Calculated properties

I₄MnRb₂ [I4/mmm, #139] | LDA | calculated band-gap energy: 1.59 eV
Cl₄Fr₂I₂Mn [I4/mmm, #139] | HSE06 (remark: doubtful: the cells may differ in a second way, such as a distortion that only some of them made, so their differences needn't come from the stated change) | calculated band-gap energy: 0.62 eV
HgS [R3m, #160] | HSE06 | calculated band-gap energy: 0.43 eV; vs experiment: HgS (hexagonal, P3121): band gap 2.0 eV (300 K)
1T-S₂Sn | HSE06+D3 | calculated band-gap energy: 2.49 eV; vs experiment: band gap 2.21 eV (CdI2 type, indirect, optical absorption)
CsF₆GaSn [P1, #1], -1.2% [001] uniaxial strain | CAM-B3LYP (remark: doubtful: this method may have relaxed the cell to another structure than the given one) | calculated band-gap energy: 8.59 eV
ZrSn2S4Se2 [P3m1] | HSE06+D3(BJ) | calculated band-gap energy: 1.18 eV
BiNa₃S₄ [I-43m, #217], keeping the Na₃SbS₄ lattice | r2SCAN-L | calculated band-gap energy: 0.88 eV
InS₃Sb [C2/m, #12], ε_biax = +0.5% in the (100) plane | HSE06+D3(BJ) | calculated band-gap energy: 1.65 eV
Ca₂MgSe₃ [P-3m1, #164] | LDA | calculated band-gap energy: 1.90 eV
BaO₂Sc₂ [I4/mmm, #139] | HISS | calculated band-gap energy: 0.00 eV
brownmillerite Al₂Ca₂O₅ | r2SCAN0 | calculated band-gap energy: 6.53 eV
AlGaIn₂SSe₃ [Cm, #8] | DD-RSH-CAM | calculated band-gap energy: 2.28 eV
Cd₂Hg₂SSe₃ [P3m1, #156] | TASK | calculated band-gap energy: 0.68 eV
I₆MnPb₂ [P-31m, #162] | r2SCAN+rVV10 | calculated band-gap energy: 2.82 eV
AsCsK₂O₄ [I-42m, #121], under 10 GPa pressure | TASK | calculated band-gap energy: 6.73 eV
Hf2N2S [Immm], -2.4% uniaxial strain along [010] | HSE06 | calculated band-gap energy: 3.17 eV
MgHg2ZnTe4 [P3m1], +2.25% shear strain between [11-20] and [0001] | evGW0@r2SCAN | calculated band-gap energy: 0.88 eV
Be₂N₃P [Cmc2₁, #36] | AM05 | calculated band-gap energy: 4.76 eV
Cl₄I₂InNa₃ [P-1, #2], +3% biaxial strain in (001), no Poisson relaxation | HSE06 | calculated band-gap energy: 3.04 eV
T′-La2CuO4 [I4/mmm], +2% biaxial strain in the (110) plane | OFR2 | calculated band-gap energy: 0.00 eV
CuNi₂PdSc₄ [R-3m, #166], shear strain of +1.5% between the [0001] and [1-100] directions | r2SCAN+SOC | calculated band-gap energy: 0.00 eV
Cr₃Ge [Pm-3n, #223], ε_biax = -4.5% in the (111) plane | HSE06 | calculated band-gap energy: 0.00 eV; vs experiment: unstrained Cr3Ge (A15, Pm-3n): band gap 0 eV (a metal, no gap)
AlGaN₂ [P4/nmm, #129], under 2 GPa pressure | HSE06 | calculated band-gap energy: 3.45 eV
NbPtRu₂ [P4/mmm, #123] | PBEsol | calculated band-gap energy: 0.00 eV
Ba3In2O6 [I4/mmm] | vdW-DF-C09 | calculated band-gap energy: 0.92 eV; vs experiment: band gap 2.8 eV (tetragonal, powder)
SnTi₂ [P6₃/mmc, #194], ε_biax = +3% in the (0001) plane | r2SCAN+SOC | calculated band-gap energy: 0.00 eV
Be2STe [I-42d] | DD-RSH-CAM | calculated band-gap energy: 3.31 eV
AlPd₂ [I4/mmm, #139], keeping the AlAu₂ lattice | MS-PBEl | calculated band-gap energy: 0.00 eV
BaCa₂Ge₂Sr [Pmn2₁, #31] | MN12-SX | calculated band-gap energy: 0.84 eV
Mg₂V₂Zr [I4/mmm, #139] | HSE06 (remark: not the ground state; doubtful) | calculated band-gap energy: 0.00 eV
Co₂NiTa₂V [C2/m, #12] | HSE06 | calculated band-gap energy: 0.00 eV
CdHg₃S₅Zn [R3m, #160], under 1.5 GPa pressure | HSE06 | calculated band-gap energy: 0.96 eV